First-principles data

At the LDA level, YTiRu2 (space group P4/mmm, #123) shows a volume per atom of 16.1 Å3/atom.

At the SOGGA level, LiTiPdGa (space group F-43m, #216) shows a volume per atom of 13.8 Å3/atom.

At the r2SCAN+SOC level, Ge4C (space group R3m, #160) ((0001)-plane biaxial strain: +1%) shows a volume per atom of 18.7 Å3/atom.

When KO3 (I4/mcm) is measured, the volume is 16.35 Å³/atom (diffraction). According to HSE12, KO3 (space group P21, #4) has a volume per atom of 15.8 Å3/atom.

At the MACE-MPA-0 (machine-learned potential) level, CsRbNa2Cd2O4 (space group Cm) shows a volume per atom of 20.2 Å3/atom.

According to PET-OMAD-S (machine-learned potential), LiCuGa2Se4 (space group I-42m, #121) (ε_[100] = -0.5%, uniaxial) has a volume per atom of 22.0 Å3/atom.

At the HISS+SOC level, Au3Cu5 (space group Cmmm, #65) ((001)-plane biaxial strain: +1.2%) shows a volume per atom of 14.1 Å3/atom.

At the SevenNet-l3i5 (machine-learned potential) level, Ir2Ru (space group Immm, #71) shows a volume per atom of 14.3 Å3/atom.

According to PBEsol, CdHgZn2S4 (space group R3m, #160) has a volume per atom of 22.0 Å3/atom.

According to optPBE-vdW, CoSn (space group P21/m, #11) has a volume per atom of 16.6 Å3/atom.

According to r2SCAN, Zn2SnSiO6 (space group R3, #146) ((11-20)-plane biaxial strain: +3.6%) has a volume per atom of 10.2 Å3/atom.

According to PBEsol, Al6WO12 (space group R-3, #148) has a volume per atom of 9.1 Å3/atom.